DFT-r2SCAN run on orthorhombic CuNiSi (space group Pnma) finished: calculated bandgap = 0.00 eV
DFT-r2SCAN run on KNaSiH6 (space group F-43m) finished: calculated bandgap = 2.22 eV
DFT-HSE06 run on rhombohedral AlBiO3 (space group R-3) finished: calculated bandgap = 4.08 eV
DFT-HSE06 run on antifluorite potassium hexachloroplatinate (space group Fm-3m) finished: calculated bandgap = 3.11 eV
DFT-HSE06 run on trigonal AgF6Li (space group P-31c) finished: calculated bandgap = 3.56 eV
r2SCAN+rVV10 run on monoclinic barium hexathiohypodiphosphate (Ba2P2S6) (space group P2_1/c) finished: calculated bandgap = 3.55 eV; vs experiment: band gap = 4.3 eV (powder, 295 K, UV-vis diffuse reflectance)
DFT-r2SCAN run on MnRuAs (space group P-62m) finished: calculated bandgap = 0.00 eV
DD-r2SCANH with spin-orbit coupling run on cubic BeCs2GeO4 (space group F-43m) finished: calculated bandgap = 7.88 eV
DFT-HSE06 run on rhombohedral B6Ba2CdO12 (space group R-3) finished: calculated bandgap = 6.34 eV; vs experiment: band gap = 4.59 eV (powder, UV-vis-NIR diffuse reflectance)
evGW0 run on tetragonal Cl2F2HgK2 (space group I4/mmm) finished: calculated bandgap = 4.78 eV
DFT-HSE06 run on tetragonal Li2O4SnZn (space group I-4) finished: calculated bandgap = 3.64 eV
DFT-PBE run on tetragonal Au9Cs2Cu6 (space group P4/mmm) finished: calculated bandgap = 0.00 eV
r2SCAN+rVV10 run on RhCuAs4 (space group P2/m) finished: calculated bandgap = 0.00 eV
DD-r2SCANH with spin-orbit coupling run on triclinic sodium pentafluoroantimonate(III) (Na2SbF5) (space group P1) finished: calculated bandgap = 8.18 eV
DFT-HSE06 run on CaThN2 (space group I41/amd) finished: calculated bandgap = 1.90 eV
DFT-r2SCAN run on orthorhombic CoPRe (space group Pnma) finished: calculated bandgap = 0.00 eV
DFT-r2SCAN run on orthorhombic Cu2MoNbTi2 (space group Pmma) finished: calculated bandgap = 0.00 eV
GW (G0W0 from r2SCAN) run on rhombohedral AlB2O6Sc (space group R-3) finished: calculated bandgap = 7.96 eV
HSE06+D3 run on orthorhombic BrOTl (space group Pmmn) finished: calculated bandgap = 1.70 eV
r2SCAN+rVV10 run on hexagonal ordered ScGa0.5Al0.5O3 (space group P-6m2) finished: calculated bandgap = 3.88 eV
DFT-r2SCAN run on TmVO4 (space group I41/a) (remark: 4f levels left out) finished: calculated bandgap = 3.00 eV; vs experiment: TmVO4 (I41/amd): band gap = 3.7 eV (optical measurement)
DD-r2SCANH with spin-orbit coupling run on tetragonal CsF3Li2 (space group P4/mmm) finished: calculated bandgap = 10.24 eV
DFT-HSE06 run on AgGaSnS4 (space group I-4) finished: calculated bandgap = 2.59 eV
DFT-HSE06 run on tetragonal MnNdOP (space group P4/nmm) (remark: 4f levels left out) finished: calculated bandgap = 1.71 eV
DFT-r2SCAN run on hexagonal gallium telluride (GaTe) (space group P6_3/mmc) finished: calculated bandgap = 0.82 eV; vs experiment: GaTe (P63/mmc): smallest direct gap = 1.45 eV (film, optical transmission)
DFT-HSE06 run on HfSnO4 (space group Cmmm) finished: calculated bandgap = 4.17 eV
r2SCAN+rVV10 run on hexagonal thorium monotelluride (ThTe) (space group P-6m2) finished: calculated bandgap = 0.00 eV
DFT-HSE06 run on rhombohedral ordered Hg0.5Zn0.5O (space group R-3m) finished: calculated bandgap = 2.24 eV
r2SCAN+rVV10 run on trigonal GeI2La2 (space group P-3m1) finished: calculated bandgap = 0.54 eV
DFT-HSE06 run on monoclinic AlH4I3Sr2 (space group P2_1) finished: calculated bandgap = 4.81 eV
DFT-HSE06 run on tetragonal Ca2Cl2O5Ti2 (space group I4/mmm) finished: calculated bandgap = 3.65 eV
GW (G0W0 from r2SCAN) run on tetragonal zinc antimonate (ZnSb2O6) (space group P4_2/mnm), start: r²SCAN finished: calculated bandgap = 3.31 eV; vs experiment: band gap = 3.35 eV (powder, UV-vis diffuse reflectance)